Computed values

| Formula | Symmetry | Method | Result | observed |
|---|---|---|---|---|
| barium lead copper oxide BaPbCu4O4 | P2/c | r2SCAN meta-GGA | net magnetic moment μ 0.00 Bohr magnetons per atom | - |
| RuVO5 | C2/c | r2SCAN+U | volume per atom 13.2 Å³ per atom | - |
| InAlP2 | I-42d | HSE06 with spin-orbit coupling | calculated energy band gap 2.33 eV | In0.5Al0.5P (zincblende random alloy, F-43m): smallest direct gap 2.6 eV (film, low-temperature optical absorption) |
| AlO(OH) | Cm | PBE0 | calculated smallest valence-to-conduction band separation at the same k-point 8.59 eV; density ρ 3.44 g/cc | AlO(OH) (diaspore, Pnma): density 3.4 g/cm³ |
| Li6NBr3 | Fm-3m | DFT (PBE) | volume per atom 18.3 Å³ per atom | volume 17.59 Å³/atom (diffraction) |
| cesium rubidium chromium oxide Cs2RbCrO4 | P2_1 | r2SCAN meta-GGA | density ρ 4.43 g/cc; energy relative to competing phases 3 meV per atom; atomization energy per atom 4.13 eV atom⁻¹ | - |
| potassium aluminum titanium oxide KAlTiO4 | P31c | HSE06 hybrid DFT | calculated smallest valence-to-conduction band separation at the same k-point 6.02 eV | - |
| HP2O2F3 | P-1 | r2SCAN+D4 | density ρ 2.17 g/cc; energy relative to competing phases 107 meV per atom | - |
| Y-Ru-Ga compound YRuGa3 | Pm-3m | r2SCAN meta-GGA | density ρ 7.63 g/cc; energy relative to competing phases 12 meV per atom; atomization energy per atom 4.42 eV atom⁻¹; electronic density of states at the Fermi level N(E_F) 0.33 per eV per atom | - |
| Hg2TaAsO6 | P312 | r2SCAN meta-GGA | enthalpy of formation -1.60 eV atom⁻¹ | - |
| YBC2N2 | R-3m | r2SCAN+rVV10 | enthalpy of formation -0.22 eV atom⁻¹ | - |
| scandium hafnium carbide ScHfC2 | P4/nmm | r2SCAN meta-GGA | elastic shear modulus 126 GPa; Young's modulus E 313 GPa | - |